Calculations on chalcopyrite BeGeP2 with PET-OMat-S (machine-learned potential) (remark: without LO-TO splitting) yield a maximum zone-center phonon frequency (no LO-TO splitting) of 600 cm⁻¹. With rVV10, we obtain for monoclinic Al1 Ga2 Te3 (space group C2/m, no. 12) (under uniaxial strain of -1.2% in the [010] direction) (remark: without LO-TO splitting) a maximum zone-center phonon frequency (no LO-TO splitting) of 356 cm⁻¹. Calculations on rhombohedral Ga5 P4 Sb1 (space group R3m, no. 160) (at 1.5 GPa) with PBEsol (remark: without LO-TO splitting) yield a maximum zone-center phonon frequency (no LO-TO splitting) of 375 cm⁻¹. Calculations on double perovskite NaLa2TaO6 with CHGNet 0.3.0 (machine-learned potential) (remark: without LO-TO splitting) yield a maximum zone-center phonon frequency (no LO-TO splitting) of 650 cm⁻¹. With r2SCAN+D3(BJ), we obtain for rhombohedral Br2 La1 (space group R3m, no. 160) (under biaxial strain of +2.4% in the (0001) plane, other dimensions fixed) (remark: without LO-TO splitting) a maximum zone-center phonon frequency (no LO-TO splitting) of 173 cm⁻¹. Calculations on zinc-blende ZnSe (at 0.5 GPa) with MACE-MPA-0+D3(BJ) (machine-learned potential) (remark: without LO-TO splitting) yield a maximum zone-center phonon frequency (no LO-TO splitting) of 208 cm⁻¹. Experimentally, ZnSe (zincblende, F-43m) at ambient pressure has a highest zone-centre phonon of 207 cm⁻¹ (Raman scattering). Calculations on rhombohedral Ba1 Br6 K1 Rb1 Sr1 (space group R3, no. 146) with r²SCAN (remark: without LO-TO splitting) yield a maximum zone-center phonon frequency (no LO-TO splitting) of 142 cm⁻¹. Calculations on trigonal C1 Zn2 (space group P-3m1, no. 164) with LDA (remark: without LO-TO splitting) yield a maximum zone-center phonon frequency (no LO-TO splitting) of 459 cm⁻¹. Calculations on Zr2Co2Ag (space group Immm) with EAM (force field) (remark: doubtful: it relaxed to a cell whose proportions differ from the given one's by over 8%; without LO-TO splitting) yield a maximum zone-center phonon frequency (no LO-TO splitting) of 301 cm⁻¹. With PBEsol, we obtain for tetragonal Au2 Zn1 Zr1 (space group P4/mmm, no. 123) (remark: without LO-TO splitting) a maximum zone-center phonon frequency (no LO-TO splitting) of 178 cm⁻¹. With GAM, we obtain for tetragonal Ni1 Rh2 V1 (space group P4/mmm, no. 123) (keeping the TiRh2Ni lattice) (remark: without LO-TO splitting) a maximum zone-center phonon frequency (no LO-TO splitting) of 244 cm⁻¹. Calculations on trigonal Al2 Co7 (space group P-3m1, no. 164) with PBEsol (remark: without LO-TO splitting) yield a maximum zone-center phonon frequency (no LO-TO splitting) of 368 cm⁻¹. With PBEsol, we obtain for Ca6Cu2AuBi3 (space group Immm) (remark: without LO-TO splitting) a maximum zone-center phonon frequency (no LO-TO splitting) of 195 cm⁻¹. Calculations on Ag2Te2Se (space group C2/m) (+3.6% shear strain between [100] and [010]) with optB88-vdW (remark: without LO-TO splitting) yield a maximum zone-center phonon frequency (no LO-TO splitting) of 165 cm⁻¹. With r²SCAN, we obtain for tetragonal Hf4 Nb3 (space group I4/mmm, no. 139) (remark: without LO-TO splitting) a maximum zone-center phonon frequency (no LO-TO splitting) of 174 cm⁻¹. With MACE-MPA-0 (machine-learned potential), we obtain for orthorhombic Co2 Si2 Ta1 Ti1 (space group Amm2, no. 38) (remark: doubtful: it relaxed to a cell whose proportions differ from the given one's by over 8%; without LO-TO splitting) a maximum zone-center phonon frequency (no LO-TO splitting) of 372 cm⁻¹. Calculations on rhombohedral In2 Mg1 O6 Zn2 (space group R3m, no. 160) ((11-20) plane strained biaxially by -2%) with PBEsol (remark: without LO-TO splitting) yield a maximum zone-center phonon frequency (no LO-TO splitting) of 704 cm⁻¹. Calculations on rhombohedral Ba1 Pt1 Sn2 (space group R-3m, no. 166) with MACE-MPA-0 (machine-learned potential) (remark: without LO-TO splitting) yield a maximum zone-center phonon frequency (no LO-TO splitting) of 130 cm⁻¹. Calculations on tetragonal In5 P1 Sb4 (space group I-4, no. 82) with r²SCAN (remark: without LO-TO splitting) yield a maximum zone-center phonon frequency (no LO-TO splitting) of 295 cm⁻¹. With r²SCAN, we obtain for monoclinic Sb1 Sr1 Zn1 (space group C2/m, no. 12) (remark: without LO-TO splitting) a maximum zone-center phonon frequency (no LO-TO splitting) of 183 cm⁻¹. Calculations on rhombohedral Cd5 Se1 Te4 (space group R3m, no. 160) (under biaxial strain of -3% in the (0001) plane, other dimensions fixed) with HSE06 (remark: without LO-TO splitting) yield a maximum zone-center phonon frequency (no LO-TO splitting) of 197 cm⁻¹. Calculations on monoclinic Bi4 Ca1 O8 Sr1 (space group Cm, no. 8) ((100) plane strained biaxially by +2.4%) with PET-OMAD-S+D3(BJ) (machine-learned potential) (remark: without LO-TO splitting) yield a maximum zone-center phonon frequency (no LO-TO splitting) of 656 cm⁻¹. Calculations on trigonal Al3 As1 N1 P1 (space group P3m1, no. 156) (under uniaxial strain of +1% in the [1-100] direction) with PET-OMAD-S (machine-learned potential) (remark: without LO-TO splitting) yield a maximum zone-center phonon frequency (no LO-TO splitting) of 674 cm⁻¹. Calculations on orthorhombic La1 Lu1 O3 (space group Pnma, no. 62) (under uniaxial strain of +1% in the [100] direction) with r²SCAN (remark: without LO-TO splitting) yield a maximum zone-center phonon frequency (no LO-TO splitting) of 628 cm⁻¹. With r2SCAN+D4, we obtain for NaSbO2 (space group C2/c) (remark: without LO-TO splitting) a maximum zone-center phonon frequency (no LO-TO splitting) of 606 cm⁻¹. Calculations on tetragonal Al4 Ga1 N5 (space group I4/m, no. 87) (at 16 GPa) with PBEsol (remark: without LO-TO splitting) yield a maximum zone-center phonon frequency (no LO-TO splitting) of 741 cm⁻¹. Calculations on Ag2HgPbSe2Te2 (space group Fmm2) with r²SCAN (remark: without LO-TO splitting) yield a maximum zone-center phonon frequency (no LO-TO splitting) of 164 cm⁻¹. With GFN1-xTB (tight binding), we obtain for rhombohedral Ge5 Sn3 (space group R3m, no. 160) (remark: without LO-TO splitting) a maximum zone-center phonon frequency (no LO-TO splitting) of 272 cm⁻¹. With PET-OMAD-S (machine-learned potential), we obtain for trigonal Ag2 Al1 Lu3 (space group P-3m1, no. 164) (remark: without LO-TO splitting) a maximum zone-center phonon frequency (no LO-TO splitting) of 236 cm⁻¹. With PET-OMat-S (machine-learned potential), we obtain for orthorhombic Al1 La2 Si2 (space group Immm, no. 71) (keeping the Y2AlSi2 lattice) (remark: without LO-TO splitting) a maximum zone-center phonon frequency (no LO-TO splitting) of 342 cm⁻¹. Calculations on orthorhombic Mg3 Mo1 N4 (space group Pmn21, no. 31) with r²SCAN (remark: without LO-TO splitting) yield a maximum zone-center phonon frequency (no LO-TO splitting) of 882 cm⁻¹. Calculations on trigonal O5 S1 Ti3 (space group P31m, no. 157) with r2SCAN+D3(BJ) (remark: without LO-TO splitting) yield a maximum zone-center phonon frequency (no LO-TO splitting) of 637 cm⁻¹.